Calculated properties

YScCSe (P63mc) was studied in DFT (PBEsol) (remark: doubtful), where its ρ(300 K) equals 98.7 uOhm cm.
Within DFT (r2SCAN), Ti2ZnAl3 (Cmmm) is found to have a ρ(300 K) of 14.7 uOhm cm.
Within DFT (r2SCAN), Mg4LaGa3 (P4/mmm) is found to have a ρ(300 K) of 15.8 uOhm cm.
Within DFT (r2SCAN), Au2Ag2Al (I4/mmm) is found to have a ρ(300 K) of 6.3 uOhm cm.
LaRu2GeAs (I4mm) was studied in DFT (r2SCAN), where its ρ(300 K) equals 27.3 uOhm cm.
Within DFT (PBEsol), TiMo2Cu (F-43m) (remark: doubtful) is found to have a ρ(300 K) of 57.9 uOhm cm.
CaLaSe2 (P4/mmm) was studied in DFT (PBEsol), where its ρ(300 K) equals 16.1 uOhm cm.
Sc2Ga (I4/mmm) was studied in DFT (r2SCAN), where its ρ(300 K) equals 47.3 uOhm cm.
Within DFT (r2SCAN), Ti2Pt3 (C2/m) is found to have a ρ(300 K) of 81.4 uOhm cm.
LaOsGe3 (I4mm) was studied in DFT (r2SCAN), where its ρ(300 K) equals 33.0 uOhm cm.
Within DFT (r2SCAN), D019 Mg3Y (P63/mmc) is found to have a ρ(300 K) of 31.1 uOhm cm.
ScPtZn (Cmcm) was studied in DFT (r2SCAN), where its ρ(300 K) equals 14.4 uOhm cm.
Within DFT (PBEsol), WMo3N4 (P-3m1) is found to have a ρ(300 K) of 15.1 uOhm cm.
Within DFT (r2SCAN), MoB4 (molybdenum tetraboride) (P63/mmc) is found to have a ρ(300 K) of 9.3 uOhm cm.
Within DFT (r2SCAN), ordered Ti2Ge0.5Si0.5 (I422) is found to have a ρ(300 K) of 28.5 uOhm cm.
LaGa3Al2 (P-3m1) was studied in DFT (r2SCAN), where its ρ(300 K) equals 17.5 uOhm cm.
Within DFT (PBEsol), YTiPO (P4/nmm) is found to have a ρ(300 K) of 43.6 uOhm cm.
WRh2 (Cmcm) was studied in DFT (r2SCAN), where its ρ(300 K) equals 22.5 uOhm cm.
Within DFT (r2SCAN), BaLuTe2 (R-3m) (on the lattice of BaLaTe2) is found to have a ρ(300 K) of 42.3 uOhm cm.
Au2In (I4/mmm) was studied in DFT (PBEsol), where its ρ(300 K) equals 7.9 uOhm cm.
Within DFT (PBEsol), Rh3Zn2Sb (P-3m1) is found to have a ρ(300 K) of 19.5 uOhm cm.
NbPt2Zn3 (P4/mmm) (on the lattice of NbNi2Zn3) was studied in DFT (r2SCAN), where its ρ(300 K) equals 8.0 uOhm cm.
Within DFT (PBEsol), ordered Sc2CS0.5Se0.5 (P-6m2) (remark: doubtful) is found to have a ρ(300 K) of 54.9 uOhm cm.
As measured, YPd2Sn (Fm-3m) at ambient pressure has a resistivity of 70.45 μΩ cm (polycrystal, 300 K, ac van der Pauw four-probe). YPd2Sn (Fm-3m) (at 5 GPa) was studied in DFT (r2SCAN), where its ρ(300 K) equals 73.7 uOhm cm.
Within DFT (PBEsol), TiIr3 (Pm-3m) (on the lattice of TiNi3) is found to have a ρ(300 K) of 4.2 uOhm cm.
Ba2CuAg (R3m) was studied in DFT (PBEsol), where its ρ(300 K) equals 25.6 uOhm cm.
Within DFT (r2SCAN), AgPt (P4/nmm) (on the lattice of RuPt) is found to have a ρ(300 K) of 5.6 uOhm cm.
Within DFT (r2SCAN), Zr2Se (P4/nmm) is found to have a ρ(300 K) of 77.5 uOhm cm.
Within DFT (r2SCAN), Ta2MoGa (P4/mmm) is found to have a ρ(300 K) of 27.8 uOhm cm.
PtNiCuAl3 (P3m1) (+1.2% uniaxial strain along [1-100]) was studied in DFT (r2SCAN), where its ρ(300 K) equals 9.5 uOhm cm.
ScPt6Al (P4/mmm) was studied in DFT (PBEsol), where its ρ(300 K) equals 20.0 uOhm cm.
Within DFT (PBEsol), BaCa (P63/mmc) is found to have a ρ(300 K) of 46.7 uOhm cm.